* MgGa4 [No. 87]: MACE-MPA-0 (machine-learned potential) shear modulus (Hill average) 8.20 GPa, Young's modulus (Hill average) 23.20 GPa, elastic constant C11 51.13 GPa, elastic constant C12 39.19 GPa, elastic constant C13 43.54 GPa, elastic constant C33 54.67 GPa
* TaMo2N3 [No. 155]: PET-OMat-S (machine-learned potential) shear modulus (Hill average) 179.9 GPa, Young's modulus (Hill average) 462.9 GPa, elastic constant C11 599.1 GPa, elastic constant C12 220.5 GPa, elastic constant C13 236.9 GPa, elastic constant C33 678.2 GPa
* Ba4AuZn [No. 123]: PET-OMat-S (machine-learned potential) shear modulus (Hill average) 8.98 GPa, Young's modulus (Hill average) 22.63 GPa, elastic constant C11 33.98 GPa, elastic constant C12 8.70 GPa, elastic constant C13 7.90 GPa, elastic constant C33 25.91 GPa
* NbPt2 [No. 139]: PET-MAD-S 1.6 (machine-learned potential) shear modulus (Hill average) 41.63 GPa, Young's modulus (Hill average) 117.2 GPa, elastic constant C11 232.7 GPa, elastic constant C12 230.7 GPa, elastic constant C13 156.2 GPa, elastic constant C33 362.5 GPa
* InScTi2Ag2 [No. 107]: SevenNet-0 (machine-learned potential) shear modulus (Hill average) 17.74 GPa, Young's modulus (Hill average) 49.93 GPa, highest zone-centre vibration of the computed cell 234.0 cm⁻¹, Poisson's ratio (Hill average) 0.407, longitudinal speed of sound in a polycrystal 4.104 km/s, transverse speed of sound in a polycrystal 1.623 km/s
* Ag2MgSiS3Se [No. 8]: PBEsol shear modulus (Hill average) 17.01 GPa, Young's modulus (Hill average) 46.84 GPa, Poisson's ratio (Hill average) 0.377, longitudinal speed of sound in a polycrystal 4.528 km/s, transverse speed of sound in a polycrystal 2.011 km/s
* ordered In0.375Ga0.375Al0.25Sb [No. 160]: PBEsol shear modulus (Hill average) 24.67 GPa, Young's modulus (Hill average) 63.15 GPa, elastic constant C11 83.59 GPa, elastic constant C12 31.96 GPa, elastic constant C13 26.70 GPa, elastic constant C33 92.26 GPa
* AuCuZn [No. 156]: MACE-MPA-0 (machine-learned potential) shear modulus (Hill average) 26.18 GPa, Young's modulus (Hill average) 73.27 GPa, elastic constant C11 191.2 GPa, elastic constant C12 99.47 GPa, elastic constant C13 78.65 GPa, elastic constant C33 194.8 GPa
* CdPb5Se3Te3 [No. 156]: PET-OMAD-S (machine-learned potential) shear modulus (Hill average) 6.70 GPa, Young's modulus (Hill average) 18.92 GPa, elastic constant C11 48.02 GPa, elastic constant C12 46.54 GPa, elastic constant C13 10.70 GPa, elastic constant C33 87.67 GPa
* RbPN2 [Fd-3m]: PET-MAD-S 1.6 (machine-learned potential) shear modulus (Hill average) 124.5 GPa, Young's modulus (Hill average) 304.7 GPa, elastic constant C11 280.4 GPa, elastic constant C12 135.1 GPa, elastic constant C44 178.7 GPa, Poisson's ratio (Hill average) 0.223
* SrCd5 [No. 191]: PET-OMAD-S (machine-learned potential) shear modulus (Hill average) 10.64 GPa, Young's modulus (Hill average) 29.27 GPa, elastic constant C11 80.19 GPa, elastic constant C12 42.16 GPa, elastic constant C13 27.62 GPa, elastic constant C33 36.71 GPa
* MgCdZn4Te6 [Pmm2]: PET-OMat-S+D3(BJ) (machine-learned potential) shear modulus (Hill average) 17.63 GPa, Young's modulus (Hill average) 46.78 GPa, Poisson's ratio (Hill average) 0.326, longitudinal speed of sound in a polycrystal 3.570 km/s, transverse speed of sound in a polycrystal 1.813 km/s, elastic Debye temperature 194.6 K
* HgCd2STe2 [Cm]: PET-OMAD-S (machine-learned potential) shear modulus (Hill average) 13.94 GPa, Young's modulus (Hill average) 37.94 GPa, Poisson's ratio (Hill average) 0.360, longitudinal speed of sound in a polycrystal 3.163 km/s, transverse speed of sound in a polycrystal 1.478 km/s, elastic Debye temperature 157.9 K
* Na2TlPBr6 [No. 148]: MACE-MPA-0 (machine-learned potential) shear modulus (Hill average) 6.03 GPa, Young's modulus (Hill average) 15.26 GPa, elastic constant C11 23.96 GPa, elastic constant C12 8.06 GPa, elastic constant C13 5.45 GPa, elastic constant C33 14.89 GPa
* Mg4RhZn [No. 123]: SevenNet-l3i5 (machine-learned potential) shear modulus (Hill average) 13.64 GPa, Young's modulus (Hill average) 36.94 GPa, elastic constant C11 79.74 GPa, elastic constant C12 50.69 GPa, elastic constant C13 50.26 GPa, elastic constant C33 41.39 GPa
* cubic TiAl3: PET-OMAD-S (machine-learned potential) shear modulus (Hill average) 58.81 GPa, Young's modulus (Hill average) 147.0 GPa, elastic constant C11 163.2 GPa, elastic constant C12 65.02 GPa, elastic constant C44 66.37 GPa, highest zone-centre vibration of the computed cell 337.8 cm⁻¹ [measured: TiAl3 (tI8, I4/mmm): shear modulus = 93 GPa (polycrystal, average of single-crystal constants); TiAl3 (I4/mmm): Young's modulus = 215 GPa]
* Mg4P2O [I4/mmm]: LDA shear modulus (Hill average) 59.89 GPa, Young's modulus (Hill average) 147.8 GPa, elastic constant C11 186.7 GPa, elastic constant C12 29.27 GPa, elastic constant C13 57.43 GPa
* LaYMn2Co2P4 [C222]: MACE-MPA-0 (machine-learned potential) shear modulus (Hill average) 66.98 GPa, Young's modulus (Hill average) 167.2 GPa, Poisson's ratio (Hill average) 0.248, longitudinal speed of sound in a polycrystal 5.543 km/s, transverse speed of sound in a polycrystal 3.207 km/s, elastic Debye temperature 431.9 K
* Ga2S3 [Imm2]: r2SCAN shear modulus (Hill average) 26.14 GPa, Young's modulus (Hill average) 63.52 GPa, Poisson's ratio (Hill average) 0.215, longitudinal speed of sound in a polycrystal 4.486 km/s, transverse speed of sound in a polycrystal 2.702 km/s
* AgCuIn2Se2S2 [No. 1]: PBEsol shear modulus (Hill average) 19.39 GPa, Young's modulus (Hill average) 52.75 GPa, highest zone-centre vibration of the computed cell 302.3 cm⁻¹, energy of mixing from AgCuIn2Se4 and AgCuIn2S4 in the I-4 structure 1.299 meV/atom, Poisson's ratio (Hill average) 0.360, longitudinal speed of sound in a polycrystal 4.049 km/s
* CaIr3B [Pm-3m]: SevenNet-l3i5 (machine-learned potential) shear modulus (Hill average) 45.87 GPa, Young's modulus (Hill average) 126.8 GPa, Poisson's ratio (Hill average) 0.382, longitudinal speed of sound in a polycrystal 4.181 km/s, transverse speed of sound in a polycrystal 1.829 km/s, elastic Debye temperature 248.2 K
* BaWF6 [Fm-3m]: PET-MAD-S 1.6 (machine-learned potential) shear modulus (Hill average) 16.26 GPa, Young's modulus (Hill average) 43.96 GPa, elastic constant C11 108.5 GPa, elastic constant C12 19.65 GPa, elastic constant C44 7.00 GPa, Poisson's ratio (Hill average) 0.351
* CrSi2 [No. 123]: PET-OMat-S (machine-learned potential) (remark: not the ground state) shear modulus (Hill average) 53.75 GPa, Young's modulus (Hill average) 143.1 GPa, elastic constant C11 147.0 GPa, elastic constant C12 129.5 GPa, elastic constant C13 111.1 GPa, elastic constant C33 335.9 GPa [measured: CrSi2 (P6222): shear modulus = 153.3 GPa (single crystal), Young's modulus = 354.6 GPa]
* PdCu4 [No. 87]: MEAM (force field) shear modulus (Hill average) 50.50 GPa, Young's modulus (Hill average) 136.7 GPa, elastic constant C11 209.1 GPa, elastic constant C12 118.4 GPa, elastic constant C13 138.8 GPa, elastic constant C33 193.7 GPa
* Ba5Bi2O2 [No. 123]: HISS+SOC shear modulus (Hill average) 16.94 GPa, Young's modulus (Hill average) 44.51 GPa, elastic constant C11 56.38 GPa, elastic constant C12 45.72 GPa, elastic constant C13 20.81 GPa, elastic constant C33 71.13 GPa
* Al2NP [No. 31]: PET-OMAD-S (machine-learned potential) shear modulus (Hill average) 54.25 GPa, Young's modulus (Hill average) 141.0 GPa, Poisson's ratio (Hill average) 0.300, Vickers hardness (empirical estimate) 8.192 GPa, longitudinal speed of sound in a polycrystal 8.200 km/s, transverse speed of sound in a polycrystal 4.386 km/s
* NaTlAu2Te2 [P-3m1]: PET-OMAD-S (machine-learned potential) shear modulus (Hill average) 14.38 GPa, Young's modulus (Hill average) 38.15 GPa, elastic constant C11 97.80 GPa, elastic constant C12 59.68 GPa, elastic constant C13 17.84 GPa, elastic constant C33 28.82 GPa
* MgZnCd5O7 [No. 8]: MACE-MPA-0 (machine-learned potential) shear modulus (Hill average) 23.92 GPa, Young's modulus (Hill average) 66.42 GPa, highest zone-centre vibration of the computed cell 507.4 cm⁻¹, energy of mixing from MgZn6O7 and MgCd6O7 in the Imm2 structure 2.818 meV/atom, Poisson's ratio (Hill average) 0.388, longitudinal speed of sound in a polycrystal 4.734 km/s
* CaPtNiGa2 [No. 119]: SevenNet-l3i5 (machine-learned potential) (remark: doubtful: it relaxed to a cell whose proportions differ from the given one's by over 8%) shear modulus (Hill average) 15.41 GPa, Young's modulus (Hill average) 43.47 GPa, elastic constant C11 101.2 GPa, elastic constant C12 56.94 GPa, elastic constant C13 79.64 GPa, elastic constant C33 115.6 GPa
* Hf2Zr3TaCu2 [I4mm]: PET-OMat-S (machine-learned potential) shear modulus (Hill average) 53.82 GPa, Young's modulus (Hill average) 139.4 GPa, highest zone-centre vibration of the computed cell 203.0 cm⁻¹, energy of mixing from HfZr2Cu and HfTa2Cu in the P4/mmm structure 9.681 meV/atom, Poisson's ratio (Hill average) 0.295, longitudinal speed of sound in a polycrystal 4.303 km/s
* CoPdZn10 [C2/m]: PET-OMat-S (machine-learned potential) shear modulus (Hill average) 28.24 GPa, Young's modulus (Hill average) 77.24 GPa, Poisson's ratio (Hill average) 0.368, longitudinal speed of sound in a polycrystal 4.095 km/s, transverse speed of sound in a polycrystal 1.874 km/s, elastic Debye temperature 260.3 K
* KVCl6 [F-43m]: MACE-MPA-0 (machine-learned potential) shear modulus (Hill average) 2.65 GPa, Young's modulus (Hill average) 6.92 GPa, elastic constant C11 8.32 GPa, elastic constant C12 4.80 GPa, elastic constant C44 3.48 GPa, Poisson's ratio (Hill average) 0.307